Calculated properties

formula; symmetry; case; functional; remark; result; lab value
6H-Ba3Cr2MoO9 (10-12); -; top layer half a plane of Ba, then BaO2, from the bulk band edges; r2SCAN+U; -; valence band maximum below the vacuum level 3.38 eV; -
Sc4Se3S; Cmmm; -; r²SCAN; -; formation energy from the elements -1.89 eV per atom; -
Si0.633Ir0.367C; F-43m; random alloy; r²SCAN; -; "average Si–C nearest-neighbor distance 1.89 angstrom; average Ir–C nearest-neighbor distance 2.01 angstrom"; -
GaAl3O6; P-1; Mg on Ga's site; HSE06; further charges may be stable; emission linewidth at 300 K for electron capture by the 0 charge state 0.81 eV; -
corundum-type Mg4Ta2O9; P-3c1, #165; electron trapped by its own lattice distortion; r²SCAN; -; "polaron binding energy 0.65 eV; energy level below the conduction band minimum 1.89 eV; lattice deformation energy 1.24 eV"; -
Cu2In2SeS3; C2, #5; H_i center, at the chemical potential limit most favorable to the defect; r2SCAN with HSE06 band edges; further charges may be stable; "formation energy in the +1 charge state with the Fermi level at the valence band maximum 0.84 eV; formation energy in the -1 charge state with the Fermi level at the valence band maximum 2.97 eV"; -
rhombohedral aluminium fluoride; -; Al_i center; r2SCAN with HSE06 band edges; further charges may be stable; "no-phonon line energy for hole trapping by the defect in charge state +2 6.22 eV; reorganisation energy λ for hole capture by a centre of charge +2 3.20 eV; mean phonon energy ħω for hole capture at q = +2 50 meV; S (Huang–Rhys, lower bound) for h⁺ capture at q = +2 63.4; classical hole capture barrier (q = +2) 0.71 eV; emission peak energy for radiative hole capture in charge state +2 3.02 eV"; -
EuMoO4F; P21/c; (001) surface, ending in O over F (out of OF), O (out of OF) and Mo, from the bulk band edges; HSE06; -; electron affinity 6.19 eV; -
silicon phosphide (SiP); P-3m1, #164; -; r2SCAN+rVV10; -; calculated band gap Eg 0.67 eV; SiP (Cmc21): band gap 1.71 eV
Li2MgBr4 (lithium magnesium bromide); Cmmm, #65; Mn_Mg center; r2SCAN with HSE06 band edges; Its formation energy is below zero at every Fermi level, so either the crystal takes up this defect in bulk, or a competing phase that would limit it isn't listed; "E_ZPL (electron capture, initial charge +1) 4.69 eV; dFC (electron capture, initial charge state +1) 0.90 eV; average phonon energy ⟨ħω⟩ for electron trapping at a defect of charge +1 25 meV; HR factor S, lower limit (e⁻ capture, charge state +1) 35.6; classical activation energy for non-radiative electron capture by a centre of charge +1 3.96 eV; peak photon energy emitted if electron capture by the +1 charge state is radiative 3.78 eV"; -
In3GaO6 (indium gallium oxide); R-3, #148; -; r²SCAN; -; "E_hull 20 meV atom⁻¹; atomization energy per atom 4.60 eV per atom; D_calc 6.94 g/cm³"; -
Al1.75Sc0.25O3; R-3c; random alloy; r²SCAN; -; "mixing enthalpy ΔH_mix 40.2 meV atom⁻¹; mixing enthalpy interaction parameter 0.919 eV per shared site; D_calc 3.98 g/cm³; excess volume over the linear Vegard interpolation between end members 0.3 %"; -